CrSn₂ (P6₂22, no. 180), +0.75% equibiaxial strain in (0001)
functional: optB88-vdW
electronic DOS in a window of about ±0.2 eV centered on the Fermi energy: 0.723 states/eV per atom
electron spin polarization in an energy window around E_F: 9.88 %
highest spin magnetic moment among all atomic sites: 2.668 Bohr magnetons

MgCd4S4Te (R3m), +1.2% uniaxial strain along [0001]
functional: HSE06
lattice parameter a: 4.212 Å
lattice constant c: 52.35 Å
crystal density: 4.520 g/cm3
mean distance to the closest neighbouring atom: 2.556 Å
shortest Cd–neighbor distance in the first coordination shell: 2.540 Å
first-shell Cd bond distance (max.): 2.843 Å

Ca₃Ti₂O₇ (I4/mmm, no. 139)
functional: OFR2
calculated lowest direct bandgap: 2.400 eV
experiment: Ca3Ti2O7 (Cmc21): band gap 3.94 eV (single crystal, 300 K, optical absorption)

LiIn2AsS2 (I-4m2)
functional: PET-MAD-S 1.6+D3(BJ) (machine-learned potential)
stiffness matrix element C44: 30.03 GPa
Poisson's ratio (Hill): 0.294
longitudinal sound speed in the polycrystalline material: 4.226 km/s
v_t (polycrystal): 2.284 km/s
θ_D^el: 262.7 K